{"formula": "HfNb3O6", "sg": "R-3", "case": "Ta substituting for Hf, 1 in 4", "xc": "LDA", "calculated maximum gap around the Fermi energy [eV]": 0.796, "calculated gap between the highest occupied and lowest unoccupied levels [eV]": 0.000}
{"formula": "AuSbS2", "sg": "P-1", "case": "neutral Sb vacancy, 32-atom cell", "xc": "r²SCAN+D3(BJ)-ATM", "calculated maximum gap around the Fermi energy [eV]": 0.935, "calculated gap between the highest occupied and lowest unoccupied levels [eV]": 0.269}
{"formula": "Cu2HgSiS4", "sg": "Pmn21", "case": "In substituting for Hg, 1 in 4", "xc": "LDA", "remark": "doubtful", "calculated maximum gap around the Fermi energy [eV]": 0.249}
{"formula": "CaO₃Se", "sg": "P2₁/c, #14", "case": "phosphorus at the oxygen position (PO) (site 2 of 3), sublattice concentration 1/24", "xc": "r2SCAN", "calculated maximum gap around the Fermi energy [eV]": 1.995, "calculated gap between the highest occupied and lowest unoccupied levels [eV]": 1.433}
{"formula": "calciotantite (CaO₁₁Ta₄)", "case": "hafnium at the tantalum position (HfTa) (site 2 of 2), sublattice concentration 1/8", "xc": "HSE06", "calculated maximum gap around the Fermi energy [eV]": 3.016, "calculated gap between the highest occupied and lowest unoccupied levels [eV]": 1.926, "net spin magnetic moment per cell [Bohr magnetons]": 1, "highest spin magnetic moment among all atomic sites [Bohr magnetons]": 0.441, "expt.": "undoped CaO11Ta4 (P6322): band gap 4.5 eV (optical transmission)"}
{"formula": "Cl₆CsLiTe", "sg": "P312, #149", "case": "neutral chlorine vacancy (VCl), 27 atoms per supercell", "xc": "HSE06", "remark": "doubtful", "calculated maximum gap around the Fermi energy [eV]": 1.744}
{"formula": "InGa3Se4", "sg": "Pmm2", "case": "neutral Ga-on-In antisite, 32-atom cell", "xc": "HSEsol", "calculated maximum gap around the Fermi energy [eV]": 1.031, "calculated gap between the highest occupied and lowest unoccupied levels [eV]": 1.031}
{"formula": "Sc₃In₃AlN₇ (scandium indium aluminum nitride)", "sg": "R3m, #160", "case": "titanium at the scandium position (TiSc) (site 1 of 3), sublattice concentration 1/9", "xc": "HSE06", "calculated maximum gap around the Fermi energy [eV]": 1.635, "calculated gap between the highest occupied and lowest unoccupied levels [eV]": 0.000}